Pb4SnS5 (space group I4/mmm) by revTPSS => volume 25.9 Å³ per atom
niobium phosphide (space group P-6m2) by GGA-PBE => volume 16.0 Å³ per atom
B20 nickel monosilicide by PET-OMat-S (machine-learned potential) => volume 11.4 Å³ per atom [observed: NiSi (Pnma): volume = 12.15 Å³/atom (diffraction)]
CsRbPtCl3Br3 (space group R3m) by PET-MAD-S 1.6 (machine-learned potential) => volume 31.7 Å³ per atom
LaYTi2S6 (space group Fm-3m) by SevenNet-0 (machine-learned potential) => volume 19.5 Å³ per atom
C5Si9 (space group R3m) by GGA-PBEsol => volume 12.2 Å³ per atom
La2PtAlSn2 (space group Imm2), +2.4% biaxial strain in the (001) plane by SevenNet-l3i5 (machine-learned potential) => volume 27.3 Å³ per atom
Pb3S2Se (space group I4/mmm), +1.6% biaxial strain in the (001) plane by GGA-PBE => volume 28.9 Å³ per atom
Ti4AlN3 (space group P63/mmc) by PET-MAD-S 1.6+D3(BJ) (machine-learned potential) => volume 11.1 Å³ per atom [observed: volume = 11.33 Å³/atom (diffraction)]
VNbC2 (space group P4/mmm) by GGA-PBEsol => volume 10.0 Å³ per atom
TiVSi4 (space group Amm2), +1.2% biaxial strain in the (010) plane by GGA-PBEsol => volume 13.5 Å³ per atom
RuNiCu2 (space group R3m) by GGA-PBE => volume 12.3 Å³ per atom
tetragonal CuMnAs (space group P4/nmm) by PET-OMat-S (machine-learned potential) => volume 14.4 Å³ per atom
SiCO4 (space group P21) by PET-MAD-S 1.6 (machine-learned potential) => volume 10.5 Å³ per atom
rhombohedral perovskite BiAlO3, at 2.5 GPa by PET-MAD-S 1.6 (machine-learned potential) => volume 10.9 Å³ per atom
AgInClBr (space group Amm2) by rev-vdW-DF2 => volume 28.1 Å³ per atom
LiCoF4 (space group P21/c), -2% uniaxial strain along [010] by GGA-PBE => volume 11.1 Å³ per atom [observed: unstrained LiCoF4 (P21/c): volume = 10.65 Å³/atom (diffraction)]
Hg2SSe (space group Cm) by r²SCAN+rVV10 => volume 27.5 Å³ per atom
GaSbS3 (space group C2/m) by LDA => volume 21.7 Å³ per atom
Ag3AuIn4N4I4 (space group C2), -1.2% uniaxial strain along [010] by PET-OMat-S (machine-learned potential) => volume 25.0 Å³ per atom
ordered Ga0.25Sc0.5In0.25N (space group I4/mmm) by GGA-PBE => volume 11.6 Å³ per atom
MgZnO2 (space group Cmmm), +1.6% biaxial strain in the (001) plane by GGA-PBE => volume 13.0 Å³ per atom
aluminum oxide chloride (space group Pmmn) by optB88-vdW => volume 15.1 Å³ per atom [observed: volume = 16.71 Å³/atom (diffraction)]
SrCdSnH2 (space group P3m1) by GGA-PBEsol => volume 18.4 Å³ per atom
Lu3ZrN4 (space group Pm-3m) by PET-OMAD-S (machine-learned potential) => volume 12.4 Å³ per atom
silver indium telluride (space group R3m), -1.6% biaxial strain in the (11-20) plane by AM05 => volume 26.9 Å³ per atom [observed: unstrained AgInTe2 (I-42d): volume = 33.02 Å³/atom (diffraction)]
Ga2S2Se (space group P-3m1), at 1 GPa by PBE+D3(BJ) => volume 22.1 Å³ per atom
Rb2PbCdBr6 (space group P4/mmm) by PET-MAD-S 1.6 (machine-learned potential) => volume 37.7 Å³ per atom
GeBiSbSe4 (space group I-4m2) by GGA-PBEsol => volume 26.0 Å³ per atom
MoPt2Si3 (space group Pmc21), +2% biaxial strain in the (001) plane by PET-OMAD-S (machine-learned potential) => volume 14.9 Å³ per atom [observed: unstrained MoPt2Si3 (Pmc21): volume = 14.57 Å³/atom (293 K, diffraction)]
ε-iron monosilicide (space group P213) by GGA-PBE => volume 11.1 Å³ per atom
YIn4N5 (space group R-3m) by PET-MAD-S 1.6 (machine-learned potential) => volume 12.9 Å³ per atom